DFT results

Na2FeCl4 [Pbam]
functional: r2SCAN+U+rVV10
crystallographic density D$_{x}$: 2.69 g/cm3
ΔE vs. competing phases: 2 meV/atom

Cu$_{4}$O$_{3}$(114) surface [I4$_{1}$/amd]
functional: r²SCAN
remark: may be polar
surface energy: 1.14 J m⁻²

Cu2GaAlTe4 [I-4]
functional: an optimally tuned hybrid (PBE-based)
optimally tuned short-range exact-exchange fraction: 31.5 %
Wannier spread Ω of the orbital used for tuning: 3.18 Å²

IrZrGe [Pnma], He interstitial
functional: r²SCAN
He–host binding energy for a single guest atom: -2.85 eV
relaxation volume of one He interstitial: 6.0 Å^3
net spin moment change of the simulation cell after inserting one helium atom: 0.00 μB

CoMoB [Pnma]
functional: r²SCAN
specific surface energy of the easiest face in its most favourable termination: 3.26 J m⁻²
work function Φ for the most stable facet and termination: 4.92 eV

CdAl2Se4 [Fd-3m], (110) surface
functional: r2SCAN+rVV10
remark: may be polar
surface energy: 0.62 J m⁻²

MoZnN$_{2}$(11$\bar{2}$0) surface [P6$_{3}$mc]
functional: r2SCAN+rVV10
surface energy: 2.82 J m⁻²

PbGe$_{7}$ [P$\bar{4}$3m]
functional: r2SCAN+rVV10
elongation ratio of the Wulff shape: 1
flatness of the Wulff construction: 1
average surface energy of the equilibrium crystal shape: 0.96 J m⁻²
ΔE$_{f}$ (5 nm particle): 0.296 eV per atom
ECS sphericity: 0.98
{100} Wulff area fraction: 8 %

thortveitite-type In2Ge2O7 [C2/m]
functional: r²SCAN
volume: 13.0 Å3/atom
lab value: volume = 12.73 Å³/atom (300 K, diffraction)

ZnPtTb$_{2}$(100) surface [P2$_{1}$/m]
functional: r²SCAN
surface energy: 1.17 J m⁻²

MoHfO$_{4}$ [P2$_{1}$/c]
functional: r2SCAN+rVV10
volume: 11.7 Å3/atom

SrAl5 [P6/mmm], (21-31) surface
functional: r2SCAN+rVV10
surface energy: 0.99 J m⁻²

Au$_{5}$Pd$_{5}$Er$_{2}$ [C2/m]
functional: r²SCAN
formation energy from the elements: -0.66 eV per atom

BiZn16Al15O16N16 [Cm]
functional: r2SCANh
computed energy band gap: 2.89 eV

InHg$_{2}$AgTe$_{4}$ [I$\bar{4}$2m]
functional: HSE06
computed energy band gap: 0.47 eV

SnAg$_{2}$Se$_{3}$ [Cc]
functional: r2SCAN+rVV10
crystallographic density D$_{x}$: 6.12 g/cm3
ΔE vs. competing phases: 18 meV/atom
crystal binding energy relative to isolated atoms: 3.25 eV per atom
lab value: SnAg2Se3 (cubic): density = 7.05 g/cm³ (synthesized at 6.5 GPa and 1000 C, X-ray density)